| Formula | Space group | System | Theory | Remark | Result | lab value |
|---|---|---|---|---|---|---|
| LiGeBiSe3 | #156 | P3m1 chemical order, 50% hetero-pairs | r2SCAN | - | mean atomic volume 24.0 Å³ per atom | - |
| Fe4MnRuPt4Ni2 | #99 | - | r2SCAN | - | mean atomic volume 13.4 Å³ per atom | - |
| Rb2InBiCl6 | R3 | - | LDA | doubtful: it includes the strain energy of another functional's geometry | heat of formation -1.49 eV/atom | - |
| Ba3Sr2ZnO6 | #5 | - | MACE-MPA-0+D3(BJ) (machine-learned potential) | - | heat of formation -2.52 eV/atom | - |
| Au4In3Sn3Sb2 | #160 | (0001) plane strained biaxially by +0.5% | HSE06 | - | calculated E_gap 0.00 eV | - |
| gadolinium niobate (GdNbO4) | #15 | - | PBEsol | - | unit cell dimension a 7.053 Å; b 11.03 Å; cell length c 5.083 Å; crystal density 6.995 g/cm3; mean nearest-neighbour (NN) spacing 1.957 Å; conventional unit cell angle β 131.0 deg | b = 11.09 Å (diffraction, on the paper's own axes) |
| Br3F | Cmc21 | - | rev-vdW-DF2 | - | mean atomic volume 27.1 Å³ per atom | - |
| Y2GaAlN4 | #12 | -1% uniaxial deformation along [010] | PBEsol | - | mean atomic volume 11.5 Å³ per atom | - |
| BaSrCdP2 | #36 | in the BaSrZnP2 lattice | LDA | - | calculated E_gap 0.79 eV | - |
| TaCuSi | P63/mmc | on the lattice of HfCuSi | OFR2 | - | density of states within about 0.2 eV of the Fermi energy 0.394 states/eV per atom | - |
| Pt2CuZn | I4/mmm | - | PBEsol | - | elastic tensor component C13 192.3 GPa; elastic tensor component C33 230.3 GPa; elastic tensor component C44 100.8 GPa; Poisson's ratio (Voigt–Reuss–Hill average) 0.354; polycrystalline longitudinal elastic wave velocity v_l 4.398 km/s; isotropic aggregate V_S 2.091 km/s | - |
| Pb2Sn3HgTe6 | #12 | -2.4% uniaxial deformation along [010] | PBEsol | - | density of states within about 0.4 eV of the Fermi energy 0.314 states/eV per atom; uniaxial stress (tension positive) -1.085 GPa | - |
| nickel germanate (Ni2GeO4) | #227 | at 5 GPa | AM05 | - | maximum site-projected spin moment 1.536 μB | Ni2GeO4 (cubic, Fd-3m) at ambient pressure: ordered moment = 2.2 μB (for Ni, 4.2 K) |
| Ga4Al3P3Sb4 | R3m | -0.8% biaxial strain in the (0001) plane | r2SCAN | - | out-of-plane strain ε_⊥ for the (0001) orientation 0.377 % | - |
| vanadium monoselenide (VSe) | #63 | - | PBEsol | - | maximum site-projected spin moment 2.000 μB | - |
| Sr2LiPd4Sb3 | P-4m2 | - | r2SCAN | - | heat of formation -0.87 eV/atom | - |